Simulation summary

We ran HSEsol on Ta3O8 (Pmma) (+0.75% uniaxial strain along [010]) and found that its volume per atom is 13.2 A^3/atom. Experimentally, unstrained Ta3O8 (Pmma) has a volume of 13.02 Å³/atom (diffraction).

We ran r2SCAN+rVV10 on LaBi2O4Cl (P4/mmm) (+1% biaxial strain in the (001) plane) and found that its mh* (harmonic average over directions) is 1.085 m_e, its median ħω of optical transitions is 6.616 eV, its strain energy Es is 2.123 meV/atom and its mean in-plane stress (negative in compression) is 2.181 GPa.

When V2Ca3O6 (R-3c) is calculated with PBEsol, the net magnetic moment μ is 0.27 μ_B/atom.

When MgCu2SiSSe3 (Cm) is calculated with PET-OMat-S (machine-learned potential), the formation enthalpy is -0.57 eV atom⁻¹.